Task: estimate the GGA-PBE result for full-Heusler Co₂FeSi(110) (thickness t = 7.9 Å).
Answer: surface energy γ 1.90 J m-2

Q: What does revTPSS give for SbAs [C2/m]?
A: The calculated band gap is 0.00 eV.
Experimentally, SbAs (R3m) has a band gap of 0 eV (metallic, no gap).

Q: What does r²SCAN give for a Ni dopant on a Cu site (Ni_Cu) in rhombohedral InCu₃O₂ [R-3m] (1/12 substitution) (remark: doubtful: it includes the strain energy of another functional's geometry)?
A: The energy of substitution is 0.12 eV.

Q: What does HSE06 give for scheelite zirconium germanate(001) (thickness t = 5.3 Å)?
A: The calculated band gap is 5.39 eV.